Simulation summary

r2SCAN meta-GGA predicts that CsFe2Se3 (Cmcm) has a density of 4.59 g cm⁻³, an energy relative to the most stable decomposition products of -41 meV atom⁻¹ and a cohesive energy per atom of 3.77 eV atom⁻¹.
r2SCAN meta-GGA gives BaAlPa₂N₅ (barium aluminum protactinium nitride) (Immm) a total magnetic moment per atom of 0.00 μB per atom.
DFT (PBE) predicts that KPbLuF₆ (potassium lead lutetium fluoride) (P6̄) has a volume per atom of 14.6 Å^3/atom.
HSE06 hybrid DFT predicts that pyrochlore Lu₂Sn₂O₇ has an enthalpy of formation of -2.61 eV atom⁻¹.
HSE06 hybrid DFT gives KNaCu₄P₂ (potassium sodium copper phosphide) (R3m) a computed smallest valence-to-conduction band separation at the same k-point of 1.85 eV, a density of 3.24 g cm⁻³ and an energy relative to the most stable decomposition products of 48 meV atom⁻¹.
r2SCAN meta-GGA gives LiBiSCl₂ (Cmcm) a total magnetic moment per atom of 0.00 μB per atom.
r2SCAN meta-GGA predicts that Na₂RuTaO₆ (sodium ruthenium tantalum oxide) (R3) has a maximum on-site magnetic moment of 1.54 Bohr magnetons, a saturation magnetization of 0.00 T and an energetic preference for ferromagnetism over the lowest-lying alternative ordering of -10 meV per magnetic atom.
HSE06 hybrid DFT gives KVMoO₆ (potassium vanadium molybdenum oxide) (P1̄) a computed smallest valence-to-conduction band separation at the same k-point of 4.15 eV.
r2SCAN meta-GGA predicts that Pd₇TlB (palladium thallium boride) (F4̄3m) has a rigidity modulus of 41 GPa and a Young's modulus of 113 GPa.
r2SCAN meta-GGA gives MgVO₃ (magnesium vanadium oxide) (R3c) an enthalpy of formation of -2.76 eV atom⁻¹.
r2SCAN+U predicts that CsMnHP₃O₁₀ (C2) has a maximum on-site magnetic moment of 3.36 Bohr magnetons, a saturation magnetization of 0.00 T and an energetic preference for ferromagnetism over the lowest-lying alternative ordering of -1 meV per magnetic atom.
r2SCAN+rVV10 gives VCl2·2H2O (C2/m) a density of 2.20 g cm⁻³, an energy relative to the most stable decomposition products of 18 meV atom⁻¹ and a cohesive energy per atom of 3.82 eV atom⁻¹.
r2SCAN+U+rVV10 gives Mn₂AsCl (P4mm) a total magnetic moment per atom of 0.00 μB per atom.
r2SCAN meta-GGA gives RbAlMo₂O₈ (rubidium aluminum molybdenum oxide) (P3̄m1) a total magnetic moment per atom of 0.00 μB per atom.
DFT (PBE) predicts that Sr₃CaHfO₆ (strontium calcium hafnium oxide) (R3̄c) (compare: mixture) has a volume per atom (PBE) of 15.54 Å^3/atom and a ΔEf (PBE) of -2.998 eV atom⁻¹.
r2SCAN+rVV10 gives Cs2UBr6 (I4/mmm) a volume per atom of 36.9 Å^3/atom.
DFT (PBE) gives Tl₄PbSe₃ (thallium lead selenide) (I4/mcm) a total magnetic moment per atom of 0.00 μB per atom.
HSE06 hybrid DFT gives BiTeCl (P4/nmm) a computed smallest valence-to-conduction band separation at the same k-point of 1.21 eV. In experiments on BiTeCl (P63mc), the band gap is 0.77 eV (an absorption edge that doping may raise slightly, at 5 K, by infrared transmission, on thin flakes).
HSE06 hybrid DFT gives RhNbO₄ (rhodium niobium oxide) (C2/m) a computed band gap Eg of 2.23 eV.
r2SCAN+U gives K2Fe2O(AsO4)2 (P-1) a density of 3.82 g cm⁻³.
r2SCAN meta-GGA gives LiBC₂ (Cmmm) a density of 2.07 g cm⁻³, an energy relative to the most stable decomposition products of 117 meV atom⁻¹, a cohesive energy per atom of 5.97 eV atom⁻¹ and a Fermi-level density of states of 0.03 per eV per atom.
PET-MAD, by heating in classical dynamics predicts that TiSi5O12 (P1) (temperature: 1200) has a temperature of the first symmetry change of the time-averaged structure in molecular dynamics with a universal interatomic potential of 938 K.
r2SCAN meta-GGA predicts that LiLaTc2O6 (Pmc21) has a maximum on-site magnetic moment of 1.42 Bohr magnetons, a saturation magnetization of 0.00 T and an energetic preference for ferromagnetism over the lowest-lying alternative ordering of -234.8 meV per magnetic atom.
r2SCAN meta-GGA predicts that CsTcH₈ (cesium technetium hydride) (Cc) has a volume per atom of 11.4 Å^3/atom.